CuAu-I ordered In0.5Ga0.5As [P-4m2, no. 115] / DFT-PBE (remark: without LO-TO splitting) / ω_max(Γ) 230 cm^-1
PtSSe, freestanding sheet, biaxial strain ε∥ = +1.6% / GFN1-xTB (tight binding) (remark: without LO-TO splitting) / ω_max(Γ) 292 cm^-1
Bi2O2Se [I4/mmm, no. 139] / MS2 (remark: without LO-TO splitting) / ω_max(Γ) 445 cm^-1
ordered CdS0.5Se0.5 [P63mc, no. 186], constrained to the Hg2SSe lattice / DFT-PBE (remark: without LO-TO splitting) / ω_max(Γ) 265 cm^-1
RuNi2Si6 [P-3m1] / PET-OMat-S (machine-learned potential) (remark: without LO-TO splitting) / ω_max(Γ) 365 cm^-1
ordered Mg0.5Zn0.5O [P3m1, no. 156], (0001) biaxial strain, ε = +1.5% / DFT-PBEsol (remark: without LO-TO splitting) / ω_max(Γ) 522 cm^-1
Na2Ca3Te4 [P-43m] / PET-OMAD-S (machine-learned potential) (remark: without LO-TO splitting) / ω_max(Γ) 226 cm^-1
In3Sn [C2/m, no. 12] / PET-OMAD-S (machine-learned potential) (remark: doubtful; without LO-TO splitting) / ω_max(Γ) 114 cm^-1
SnO2 [P42/mnm], on the lattice of RuO2 / DFT (LDA) (remark: without LO-TO splitting) / ω_max(Γ) 997 cm^-1 [experiment: unstrained SnO2 (rutile, P42/mnm): highest zone-centre phonon 782 cm⁻¹ (single crystal, B2g, Raman active)]
BAs, freestanding sheet / DFT-PBE (remark: without LO-TO splitting) / ω_max(Γ) 815 cm^-1
Pb3MgO4 [P4/mmm] / DFT-r2SCAN (remark: without LO-TO splitting) / ω_max(Γ) 642 cm^-1
cubic ZrO2 [Fm-3m, no. 225] / PET-OMat-S (machine-learned potential) (remark: without LO-TO splitting) / ω_max(Γ) 545 cm^-1 [experiment: ZrO2 (monoclinic, P21/c): highest zone-centre phonon 753 cm⁻¹ (powder, Raman spectroscopy)]
ScZn2Te3Cl [P-6m2, no. 187] / PET-MAD-S 1.6 (machine-learned potential) (remark: without LO-TO splitting) / ω_max(Γ) 351 cm^-1
c-BN, (001) biaxial strain, ε = +2% / DFT-PBE (remark: without LO-TO splitting) / ω_max(Γ) 1002 cm^-1 [experiment: unstrained BN (zinc blende, F-43m): highest zone-centre phonon 1055 cm⁻¹ (UV Raman)]
cubic BaZrO3 [Pm-3m, no. 221] / DFT-PBE (remark: without LO-TO splitting) / ω_max(Γ) 475 cm^-1 [experiment: highest zone-centre phonon 516 cm⁻¹ (cubic perovskite, single crystal, infrared reflectivity with Kramers-Kronig analysis)]
In2AlSb3 [I-4m2, no. 119], (001) biaxial strain, ε = +1% / DFT-PBEsol (remark: without LO-TO splitting) / ω_max(Γ) 299 cm^-1
Al6P5As [Cm, no. 8] / PET-OMAD-S (machine-learned potential) (remark: without LO-TO splitting) / ω_max(Γ) 438 cm^-1
CaMgS2 [P4/mmm] / PET-MAD-S 1.6 (machine-learned potential) (remark: without LO-TO splitting) / ω_max(Γ) 324 cm^-1
NaBaLaTeO6 [F-43m, no. 216] / DFT-PBE (remark: without LO-TO splitting) / ω_max(Γ) 722 cm^-1
chalcopyrite CuGaSe2, (001) biaxial strain, ε = +1.6% / PET-OMAD-S (machine-learned potential) (remark: without LO-TO splitting) / ω_max(Γ) 233 cm^-1 [experiment: unstrained CuGaSe2 (chalcopyrite, I-42d): highest zone-centre phonon 273 cm⁻¹ (single crystal, E mode, Raman)]
Cu3Au-type PdCu3, (111) biaxial strain, ε = +1% / MEAM (force field) (remark: without LO-TO splitting) / ω_max(Γ) 207 cm^-1
PbCl2-type BaF2 / PET-OMAD-S (machine-learned potential) (remark: without LO-TO splitting) / ω_max(Γ) 326 cm^-1 [experiment: BaF2 (fluorite, Fm-3m): highest zone-centre phonon 240.9 cm⁻¹ (single crystal, 300 K, Raman spectroscopy)]
ordered GaP0.875Sb0.125 [Cm, no. 8] / GFN1-xTB (tight binding) (remark: without LO-TO splitting) / ω_max(Γ) 338 cm^-1
PbGe7 [Pmm2, no. 25] / GFN1-xTB (tight binding) (remark: without LO-TO splitting) / ω_max(Γ) 223 cm^-1